Computed values

crystal & symmetry & functional & bulk modulus B$_0$ [GPa] & measured \\
\hline
VCrLaCaO$_6$ & Pc, no. 7 & r2SCAN+U & 190 & - \\
SnCdGeAsP & P1, no. 1 & r2SCAN+rVV10 & 62 & - \\
Ga$_2$CoO$_4$ & Fd-3m, no. 227 & r2SCAN & 198 & - \\
Na4BaSb2 & R-3m & r2SCAN+rVV10 & 25 & - \\
ZnPtTi$_6$ & Pm-3, no. 200 & r2SCAN & 138 & - \\
Ni$_2$TlS$_2$ & I4/mmm, no. 139 & r2SCAN & 52 & - \\
orthorhombic Zn$_2$BaAs$_2$ & - & r2SCAN+rVV10 & 62 & - \\
Ti$_5$ON$_4$ & Immm, no. 71 & r2SCAN & 280 & - \\
Nowotny–Juza MgLiAs & - & r2SCAN & 47 & - \\
C2LaNaO6 & Pmc21, #26 & r2SCAN+rVV10 & 81 & - \\
CuB4O7 & Cmcm & r2SCAN+U & 227 & - \\
TiZrSi$_2$ & Pmc2$_1$, no. 26 & r2SCAN & 150 & - \\
Gd5Pb3 & P63/mcm & r2SCAN & 57 & - \\
elpasolite GaKRb$_2$F$_6$ & Fm-3m, no. 225 & r2SCAN & 43 & - \\
CuY$_2$Ge$_4$O$_{12}$ & P-1, no. 2 & r2SCAN+U & 102 & - \\
TlTh$_3$C$_2$ & P6$_3$/mmc, no. 194 & r2SCAN & 89 & - \\
TaTiN & P3m1, no. 156 & r2SCAN & 249 & - \\
SiSe$_2$ & P2$_1$/c, no. 14 & r2SCAN+rVV10 & 15 & - \\
Ti$_3$C$_2$S & P6$_3$/mmc, no. 194 & r2SCAN & 208 & - \\
L11 NiCu & R-3m & r2SCAN & 194 & - \\
GaCr$_2$C & P6$_3$/mmc, no. 194 & r2SCAN & 145 & bulk modulus 188 GPa (powder, synchrotron XRD in a diamond anvil cell to 50 GPa) \\
cubic K$_2$SiF$_6$ & Fm-3m, no. 225 & r2SCAN & 25 & - \\
CaInO2Cl & C2/m & r2SCAN & 58 & - \\
V$_6$O$_5$F$_{19}$ & Cm, no. 8 & r2SCAN+U+rVV10 & 30 & - \\